Calculated properties

With r2SCAN+rVV10, we obtain for orthorhombic Na2PdAs2 (Cmcm) a volume of 22 Å³/atom.
Calculations on orthorhombic ZnGa2SiP4 (Pmc21) with r2SCAN+rVV10 yield a volume of 19 Å³/atom.
With HSE06, we obtain for tetragonal cadmium orthosilicate (I-4) a volume of 15 Å³/atom.
Calculations on tetragonal SrGe2OF4 (I4/mmm) with r2SCAN yield a volume of 15 Å³/atom.
With r2SCAN, we obtain for cubic YAu7 (Fm-3m) (spin-paired calculation) a volume of 19 Å³/atom.
With r2SCAN, we obtain for tetragonal Li2BaTa2O7 (I4/mmm) a volume of 12 Å³/atom.
Calculations on cubic calcium metatantalate with r2SCAN yield a volume of 13 Å³/atom. When CaTa2O6 (Pnma) is measured, the volume is 12.41 Å³/atom (diffraction).
Calculations on NaCaBiSe3 (Cm) with r2SCAN+rVV10 yield a volume of 26 Å³/atom.
With r2SCAN, we obtain for CaHf(BO3)2 (R-3) a volume of 11 Å³/atom.
With HSE06, we obtain for trigonal RbTa(AsO4)2 (P-3m1) a volume of 18 Å³/atom.
Calculations on rhombohedral InSnSe (R-3m) with r2SCAN+rVV10 yield a volume of 32 Å³/atom.
Calculations on cubic Sr4Ga3Al3O13 (P-43n) with r2SCAN yield a volume of 17 Å³/atom.
Calculations on orthorhombic BBO (Aea2) with r2SCAN yield a volume of 14 Å³/atom. Experiment gives BaB2O4 (R3c) a volume of 13.75 Å³/atom (98 K, diffraction).
With r2SCAN+rVV10, we obtain for sylvanite (AgAuTe4) a volume of 28 Å³/atom. Experiment gives it a volume of 27.81 Å³/atom (diffraction).
Calculations on tetragonal LaTeCl (P4/nmm) with r2SCAN+D4 yield a volume of 29 Å³/atom.
With r2SCAN, we obtain for HoCuSnCl6 (P3) a volume of 29 Å³/atom.